DFT results

With vdW-DF2, we obtain for berndtite (SnS2) (space group P-3m1, No. 164) (remark: without LO-TO splitting) a top zone-centre optical mode of 294 1/cm. Experiment gives it a highest zone-centre phonon of 339 cm⁻¹ (single crystal, room-temperature far-infrared reflectivity).

With an optimally tuned hybrid with spin-orbit coupling, we obtain for Rh2S3 (space group Pbcn) (on the r2SCAN structure) a calculated E_g^dir of 0.75 eV. In experiments on it, the band gap is 0.8 eV (300 K, thermal activation).

Calculations on rock-salt AgCl (space group Fm-3m) (on the r2SCAN structure) with r²SCANh yield a calculated bandgap energy of 2.27 eV. When AgCl (Fm-3m) is measured, the band gap is 3.2 eV (indirect).

With vdW-DF-cx, we obtain for LuCoC2 (space group Amm2, No. 38) a longitudinal velocity of sound of 5.88 km/s, a transverse sound velocity of 3.35 km/s and a Debye temperature of 492 K. In the lab, it shows a Debye temperature of 444 K (orthorhombic CeNiC2-type, calorimetric, low temperature specific heat).

With vdW-DF3-opt2, we obtain for Bi7O5F11 (space group C2, No. 5) a mean atomic volume of 14.9 Å^3/atom. Experiment gives Bi7O5F11 (C2) a volume of 14.85 Å³/atom (293 K, diffraction).

Calculations on NaCl-type YSb with DFT (LDA) yield a formation energy from the elements of -1.25 eV atom⁻¹. When YSb (Fm-3m) is measured, the formation enthalpy is -249.3 kJ/mol (powder, high-temperature direct synthesis calorimetry).

Calculations on NaTl-type LiAl with HSE06+D3 yield a mean atomic volume of 14.8 Å^3/atom.

With HSE06+D3, we obtain for calcite-type GaBO3 (space group R-3c, No. 167) a formation energy from the elements of -2.28 eV atom⁻¹.

Calculations on c-BAs with r²SCAN+D4 (remark: without LO-TO splitting) yield a top zone-centre optical mode of 706 1/cm. When it is measured, the highest zone-centre phonon is 697.7 cm⁻¹ (zinc blende, single crystal, Raman spectroscopy).

Calculations on rock-salt KBr with rev-vdW-DF2 yield a calculated bandgap energy of 4.29 eV. Experimentally, KBr (Fm-3m) has a band gap of 7.4 eV.

Calculations on Tl2CdSnSe4 (space group I-42m) (on the r2SCAN+rVV10 structure) with CAM-B3LYP yield a calculated E_g^dir of 3.49 eV. Experiment gives Tl2CdSnSe4 (I-42m) a band gap of 1.39 eV (optical).

With G₀W₀@r²SCAN, we obtain for Sn2P2S6 (space group Pc, No. 7) (on the r2SCAN structure) a calculated bandgap energy of 3.26 eV.

With PBE+D3, we obtain for smithsonite (ZnCO3) (space group R-3c, No. 167) a formation energy from the elements of -1.44 eV atom⁻¹. In experiments on it, the formation enthalpy is -813 kJ/mol (298 K).

With PBE0, we obtain for nichromite (NiCr2O4) an a of 8.311 angstrom. Experiment gives it a = 8.316 Å (spinel).

With HSEsol, we obtain for ZnWO4 (space group P2/c, No. 13) a C33 of 314 GPa, a C44 of 72.6 GPa and a C66 of 28.9 GPa.

With PBE+D3, we obtain for lead hexaferrite (PbFe12O19) (remark: D3 may have made this false) a μ_spin(Fe) of 3.54 μ_B and a μ_spin(O) of 0.38 μ_B.

With revPBE, we obtain for Fe3Al2Si4 (space group Cmcm) a mean atomic volume of 12.7 Å^3/atom. Experimentally, Fe3Al2Si4 (Cmcm) has a volume of 12.81 Å³/atom (293 K, diffraction).

With B3LYP, we obtain for sylvite (KCl) (remark: of the electrons alone, at long wavelengths) a refractive index n of 1.48 and a birefringence Δn of 0.000. Experimentally, KCl (Fm-3m) has a refractive index of 1.4903 (cubic, at 589 nm, 293 K).

Calculations on K3Ta2AsSe11 (space group Cc, No. 9) (on the r2SCAN+rVV10 structure) with r²SCAN0 yield a calculated bandgap energy of 2.78 eV.

With DFT (PBE), we obtain for NaSc(SeO3)2 (space group Pnma) a formation energy from the elements of -1.72 eV atom⁻¹.

Calculations on CsGeB3O7 (space group Pna2_1, No. 33) with vdW-DF-cx yield an a of 9.584 angstrom, a b lattice parameter of 9.730 angstrom and a unit-cell edge length c of 7.027 angstrom. Experiment gives it a = 9.542, b = 9.823, c = 7.009 Å (293 K, diffraction, on the paper's own axes).

With SCAN, we obtain for monoclinic SrAl2O4 a mean atomic volume of 13.6 Å^3/atom. Measurements on it find a volume of 13.71 Å³/atom (diffraction).

With vdW-DF-cx, we obtain for YbCl2 (space group Pbca) a mean atomic volume of 24.0 Å^3/atom. Experimentally, it has a volume of 25.61 Å³/atom (diffraction).

With r²SCAN+rVV10, we obtain for delafossite CoPdO2 (space group R-3m, No. 166) an incompressibility of 237 GPa. When it is measured, the bulk modulus is 224 GPa (delafossite, 3rd-order Birch-Murnaghan fit, high-pressure XRD).

Calculations on LiOH (space group P4/nmm, No. 129) with DFT (LDA) yield an a of 3.422 angstrom and a unit-cell edge length c of 4.067 angstrom. Measurements on it find a = 3.55, c = 4.35 Å (tetragonal).

With B3LYP, we obtain for Ag2VI3O11 (space group Pbca, No. 61) a calculated E_g^dir of 3.03 eV.

With r²SCAN+D4, we obtain for half-Heusler LuPtBi a formation energy from the elements of -1.09 eV atom⁻¹.

Calculations on ferroelectric LiNbO3 (space group R3c) with optB86b-vdW yield a calculated E_g^dir of 3.56 eV. Experimentally, it has a smallest direct gap of 3.9 eV (single crystal, 298 K, direct transition).

Calculations on post-perovskite CaIrO3 with BEEF-vdW yield a mean atomic volume of 11.8 Å^3/atom. Experiment gives it a volume of 11.34 Å³/atom (diffraction).

Calculations on LuPd3 (space group Pm-3m) with BEEF-vdW, with its ensemble's spread yield a formation energy from the elements of -0.88 eV atom⁻¹.

With r²SCAN0, we obtain for delafossite CuCrO2 an a of 2.966 angstrom and a unit-cell edge length c of 16.996 angstrom. In the lab, it shows a = 2.974 Å (3-layer polytype, powder X-ray diffraction).

Calculations on BaV6O11 (space group P6_3/mmc, No. 194) with AM05 (remark: in its own antiferromagnetic order) yield a net magnetic moment μ of 0.00 Bohr magnetons per atom.